First-principles data

In2Te3 [Imm2, no. 44] | r2SCAN+rVV10 | cell volume per atom: 36.0 A^3/atom; vs measured: In2Te3 (F-43m): volume 35.18 Å³/atom (diffraction)
scheelite-type LiLuF4 | HSE06+D3 | theoretical energy gap: 10.13 eV; vs measured: band gap 11.0 eV (scheelite)
CsCl-type CsAu [Pm-3m, no. 221] | revPBE+D3 | formation energy per atom: -0.13 eV atom⁻¹
K3GdF6 [P21/c] | hybrid DFT (HSE06) | theoretical Eg^dir: 8.22 eV
CaI2 [P-3m1, no. 164] | r2SCAN+rVV10 | formation energy per atom: -1.85 eV atom⁻¹; vs measured: formation enthalpy -535.9 kJ/mol (298 K)
PbFeO(BO3) [Pnma, no. 62] | r2SCAN+rVV10 | spin moment at the Fe site: 3.81 μ_B
rock-salt SrS | r2SCAN0 (remark: without LO-TO splitting) | highest optical phonon frequency at Γ: 188 cm^-1; vs measured: zone-centre TO phonon 194 cm⁻¹ (NaCl type)
Mg3Sb2 [P-3m1] | optB86b-vdW | formation energy per atom: -0.40 eV atom⁻¹; vs measured: formation enthalpy -300.1 kJ/mol
Sm2O3 [C2/m, no. 12], structure relaxed at the r²SCAN level | hybrid DFT (HSE06) (remark: 4f levels left out) | theoretical energy gap: 5.19 eV; vs measured: Sm2O3 (B-form, C2/m): optical gap 5.04 eV (film, 298 K, UV absorption edge)
SbSBr [Pnma, no. 62] | hybrid DFT (HSE06) | theoretical energy gap: 2.54 eV; vs measured: band gap 2.22 eV
rock-salt YS | revTPSS | unit-cell edge length a: 5.514 Å; vs measured: a = 5.5 Å (NaCl structure)
fergusonite LaNbO4 [C2/c, no. 15] | PBE0 | formation energy per atom: -3.30 eV atom⁻¹